the orthorhombic TiHfN (201) surface [#65] was studied in DFT (r2SCAN), where its E<sub>surf</sub> equals 2.32 J m⁻².
As measured, TiGe2 (Fddd) has a volume of 15.97 Å³/atom (diffraction). C54 TiGe<sub>2</sub> [#70] was studied in DFT (LDA), where its atomic volume equals 15.1 Å^3/atom.
Within DFT (r2SCAN), PbMgCdO4 [Imma] is found to have a bulk elastic modulus of 125 GPa.
the tetragonal Cu<sub>2</sub>Ti<sub>3</sub> (110) surface [#139] was studied in DFT (r2SCAN), where its H adsorption energy (r2SCAN) equals -0.93 eV, its Cl adsorption energy (r2SCAN) equals -2.99 eV and its E<sub>ads</sub>(H) − E<sub>ads</sub>(Cl) (r2SCAN) equals 2.06 eV.